| Formula | Space group | Method | Result | measured |
|---|---|---|---|---|
| sulvanite copper niobium sulfide | P-43m | AM05 | length of lattice vector a 5.448 Å | a = 5.5 Å (294 K, diffraction) |
| monoclinic bismuth oxide | - | vdW-DF2 | average volume per atom 18 Å³/atom | volume = 16.47 Å³/atom (diffraction) |
| α-iron tetraphosphide | P21/c | LAK | enthalpy of formation -0.2 eV atom⁻¹ | - |
| lithium metasilicate | Cmc21 | MS2 | theoretical Eg 5.7 eV | - |